DFT results

Task: estimate the PET-OMat-S (machine-learned potential) result for Ta7Nb7V7C12P2 (space group P1) (middle pair).
Answer: pair interaction energy E_int (negative values indicate attraction) 0.068 eV

Q: What does N12 give for ordered Hf0.5Zr0.25Ti0.25Te2 (space group C2/m)?
A: The near-Fermi-level density of states (DOS, window half-width ≈ 0.4 eV) is 0.403 states/eV per atom.

Q: What does GGA-PBEsol give for an As_Pt center (site 2 of 2) in TiAl3-type VPt3 (1 in 24)?
A: The near-Fermi-level density of states (DOS, window half-width ≈ 0.4 eV) is 0.897 states/eV per atom, the spin polarization near the Fermi level is 23.48 % and the largest local spin magnetic moment μ_spin is 0.709 Bohr magnetons.

Q: What does LDA give for BaTaSbO6 (space group P312)?
A: The energy relative to the composition-weighted average of BaTa2O6 and BaSb2O6 in their P-31m forms is 36.48 meV/atom.

Task: estimate the GGA-PBEsol result for a neutral V_Ta center (next to 5 Al, 7 Cu, 3 Ta and 1 W) in Ta3WCu4Al4 (space group Cm) (36-atom cell, from the pure elements).
Answer: formation enthalpy 3.70 eV

Q: What does GGA-PBEsol give for an Ag_W center in tetragonal barium tungsten oxide (1 in 4)?
A: The net spin magnetic moment per cell is 3 Bohr magnetons and the largest local spin magnetic moment μ_spin is 0.548 Bohr magnetons.

Q: What does GGA-PBEsol give for In substituting for Si in Ag4SiO4 (space group P42/n) (1 in 4)?
A: The substitution energy E_sub is 5.44 eV.

Task: estimate the r²SCAN result for Pb5Se2Te3 (space group Immm).
Answer: calculated lowest direct band-gap energy E_dir 0.824 eV

Q: What does LDA give for ordered Mg0.25Cd0.5Zn0.25Te0.25S0.75 (space group Cm)?
A: The average volume per atom is 24.4 Å^3/atom.

Q: What does r²SCAN give for Nb5IrRh4 (space group P4/mmm)?
A: The formation energy is -0.48 eV/atom.

Q: What does HSE give for a (110) film of Fe5CoNi4 (about 8 Å thick ({310} on the underlying tetragonal axes), with Pd for the outermost Fe)?
A: The calculated bandgap energy is 0.00 eV.

Task: estimate the MACE-MPA-0 (machine-learned potential) result for the Ir2PdNi (11-20) surface (space group R-3m) (6.7 Å film).
Answer: surface energy 2.29 J/m²

Task: estimate the B1WC result for a Bi_Se center in FrScSe2 (space group P63/mmc) (1 in 16).
Answer: calculated largest spacing between adjacent energy levels near the Fermi level 0.805 eV and calculated energy gap between occupied and unoccupied states 0.000 eV

Q: What does GGA-PBEsol give for the ullmannite-type IrBiSe (001) surface (12.6 Å film) (remark: doubtful: the gap is so narrow that the bands may be crossed or inverted)?
A: The calculated lowest direct band-gap energy E_dir is 0.290 eV.

Q: What does HSE give for a neutral H_i center in HfTi2C2N (space group I4mm) (30-atom cell, from the pure elements) (remark: doubtful: it includes the strain energy of another functional's geometry)?
A: The formation enthalpy is 1.18 eV.

Q: What does r2SCAN+D3(BJ)-ATM give for a neutral Mg vacancy (site 1 of 3) in Mg3Cd5Te8 (space group Pm) (32-atom cell)?
A: The net spin magnetic moment per cell is 2 Bohr magnetons and the largest local spin magnetic moment μ_spin is 0.344 Bohr magnetons.

Q: What does r²SCAN give for the LaBrI2 (010) surface (space group P21/m) (11.4 Å film)?
A: The valence band maximum below the vacuum level is 6.20 eV.

Q: What does r2SCAN+SOC give for the MgHfPtPd (110) surface (space group F-43m) (11.4 Å film) (remark: doubtful)?
A: The near-Fermi-level density of states (DOS, window half-width ≈ 0.2 eV) is 0.561 states/eV per atom.

Q: What does HSE give for the YIr3 (100) surface (space group C2/m) (8.6 Å film) (remark: doubtful: it includes the strain energy of another functional's geometry)?
A: The surface energy is 2.13 J/m².

Q: What does r²SCAN give for Al substituting for Ga in SrIn6Ga2 (space group P4/mmm) (1 in 8)?
A: The substitution energy E_sub is 0.35 eV.

Task: estimate the r²SCAN result for the Cu2CdSiS4 (100) surface (space group I-42m) (10.8 Å film).
Answer: calculated lowest direct band-gap energy E_dir 1.240 eV
In the lab, bulk Cu2CdSiS4 (Pmn21) shows an optical gap of 2.52 eV (at an unstated temperature, by diffuse reflectance spectroscopy).

Task: estimate the HSE result for the V2Pt (001) surface (space group Fmmm) (5.9 Å film).
Answer: workfunction 4.66 eV

Q: What does rev-vdW-DF2 give for the (010) facet of tungsten diarsenide (WAs2) (space group Cmc21) (11.7 Å film)?
A: The near-Fermi-level density of states (DOS, window half-width ≈ 0.2 eV) is 0.451 states/eV per atom.

Task: estimate the r²SCAN result for the EuAu2Ge2 (100) surface (space group I4/mmm) (4.4 Å film).
Answer: workfunction 4.20 eV